DFT results

crystal & space group & lab value & theory & remark & volume per atom [Å3/atom] \\
\hline
AlClI$_{2}$ & P1, triclinic & - & rVV10 & - & 32.3 \\
CMo$_{2}$N$_{3}$Ti$_{2}$ & Imm2, orthorhombic & - & PBEsol & - & 9.7 \\
B27 SiTi & - & - & PBEsol & - & 14.5 \\
rhombohedral CNi$_{3}$ & - & - & LDA & - & 9.2 \\
Hf2TiSSe5 & Cm & - & r2SCAN+D3(BJ) & - & 23.7 \\
CHfNZr & I4$_{1}$md, tetragonal & - & PBEsol & - & 12.0 \\
As$_{2}$CuO$_{4}$ & P4/ncc, tetragonal & As2CuO4 (P42/mbc): volume = 14.69 Å³/atom (diffraction) & HISS & not the ground state & 13.1 \\
C$_{4}$Mo$_{3}$Ti$_{4}$V & R3m, rhombohedral & - & PET-MAD-S 1.6 (machine-learned potential) & - & 12.4 \\